Computed values

ZrPtSn (space group F-43m); PBE0; calculated energy band gap: 1.97 eV
orthorhombic In₃IrMgLa (space group Cmcm); DFT (r2SCAN); density: 8.14 g cm⁻³; signed distance to the hull of all other phases (positive above): 37 meV/atom; cohesive energy (E_coh): 3.84 eV/atom; electronic DOS g(EF): 0.41 per eV per atom
trigonal Ir₂CaP₂ (space group P3₂21); DFT (r2SCAN); formation energy per atom: -1.03 eV/atom
tetragonal praseodymium disilicide (space group I4₁/amd); DFT (r2SCAN) (remark: 4f moments left out); total magnetic moment per atom: 0.00 μB per atom
monoclinic Hg₃TlO₂F₃ (space group C2); r2SCAN+rVV10; volume: 16.4 Å^3/atom
hexagonal BiSn₃Cs₃ (space group P6₃); r2SCAN+rVV10; volume: 54.2 Å^3/atom
cubic CrNaSe₂ (space group Fd-3m); DFT (r2SCAN); formation energy per atom: -1.08 eV/atom
trigonal nickel thiogallate (space group P-3m1); DFT (r2SCAN); maximum magnetic moment on an individual atom: 1.44 μ_B; volume magnetization μ0M: 0.17 T; ferromagnetic stabilization energy relative to the lowest competing magnetic order: 0.0 meV per magnetic atom
tetragonal aluminium metaphosphate (space group I-42d); DFT (r2SCAN); electronic dielectric permittivity εel (r2SCAN meta-GGA): 2.04
cubic VTeI (space group F-43m); DFT (r2SCAN); maximum magnetic moment on an individual atom: 2.13 μ_B; volume magnetization μ0M: 0.26 T; ferromagnetic stabilization energy relative to the lowest competing magnetic order: 81 meV per magnetic atom
orthorhombic La₃Li₄Ge₄ (space group Immm); r2SCAN+rVV10; density: 5.21 g cm⁻³; signed distance to the hull of all other phases (positive above): -8 meV/atom; cohesive energy (E_coh): 3.98 eV/atom; electronic DOS g(EF): 0.28 per eV per atom
tetragonal AuNaS₂ (space group P4/mbm), element: Na; r2SCAN, harmonic; minimum optical phonon frequency at q = 0 (r2SCAN, imaginary given as negative): -32 cm-1; highest zone-centre mode frequency from r²SCAN, neglecting LO–TO splitting: 335 cm-1; softest cell-doubling zone-boundary phonon in r2SCAN (imaginary frequencies given as negative): -21 cm-1; r²SCAN minimum phonon frequency (negative if imaginary, otherwise set to 0): -32 cm-1; maximum phonon frequency (r2SCAN): 352 cm-1
tetragonal Eu₄H₃Cl₅ (space group P-42m); DFT (PBE); total magnetic moment per atom: 2.33 μB per atom
tetragonal CoZrGe (space group P4/nmm); DFT (r2SCAN); formation energy per atom: -0.66 eV/atom
WB4 (space group P63/mmc), no spin; DFT (r2SCAN); density: 9.13 g cm⁻³; cohesive energy (E_coh): 6.79 eV/atom; electronic DOS g(EF): 0.09 per eV per atom
orthorhombic strontium metaniobate (space group Pmm2); DFT (r2SCAN); formation energy per atom: -3.06 eV/atom
trigonal cobalt difluoride (space group P-3m1); r2SCAN+rVV10; maximum magnetic moment on an individual atom: 2.61 μ_B; volume magnetization μ0M: 0.52 T; ferromagnetic stabilization energy relative to the lowest competing magnetic order: -18 meV per magnetic atom [expt.: CoF2 (P42/mnm): ordered moment = 2.57 μB (for Co, at a low temperature)]
rhombohedral cobalt monoboride (space group R-3m); DFT (r2SCAN); formation energy per atom: 0.00 eV/atom
CsMnVSe4 (space group I-4); DFT (r2SCAN); total magnetic moment per atom: 0.00 μB per atom
triclinic Hg₉O₈F₂ (space group P-1); r2SCAN+D4; volume: 16.8 Å^3/atom
tetragonal Zn₄RbAsP₂ (space group P4/mmm); hybrid DFT (HSE06); calculated direct band gap: 1.05 eV
Cs2Se3 (space group Cmc21); r2SCAN+rVV10; volume: 37.0 Å^3/atom [expt.: volume = 37.86 Å³/atom (diffraction)]
NaMnFeO4 (space group Pc); r2SCAN+U; density: 3.90 g cm⁻³; signed distance to the hull of all other phases (positive above): 26 meV/atom
tetragonal Ir₂Os₄U₂B (space group I4/mmm); DFT (r2SCAN); volume: 15.3 Å^3/atom
tetragonal CoFe₂B₂ (space group P4/mbm); DFT (r2SCAN); volume: 8.7 Å^3/atom
FeIBr2 (space group C2/c); DFT (r2SCAN); total magnetic moment per atom: 0.00 μB per atom
beta-K2SO4-type dirubidium molybdate; r2SCAN+rVV10; total magnetic moment per atom: 0.00 μB per atom
orthorhombic CdTlI₂Cl (space group Amm2); DFT (r2SCAN); volume: 36.4 Å^3/atom
NaAlGe (space group P4/nmm); DFT (r2SCAN); volume: 21.1 Å^3/atom [expt.: volume = 21.46 Å³/atom (diffraction)]
FeN (space group Fm-3m); DFT (r2SCAN); density: 6.16 g cm⁻³; signed distance to the hull of all other phases (positive above): 226 meV/atom; cohesive energy (E_coh): 4.65 eV/atom; electronic DOS g(EF): 0.11 per eV per atom
LiBC2O6 (space group Pnn2); PBE0; total magnetic moment per atom: 0.00 μB per atom
monoclinic CuFrF₃ (space group C2/c); hybrid DFT (HSE06); formation energy per atom: -2.25 eV/atom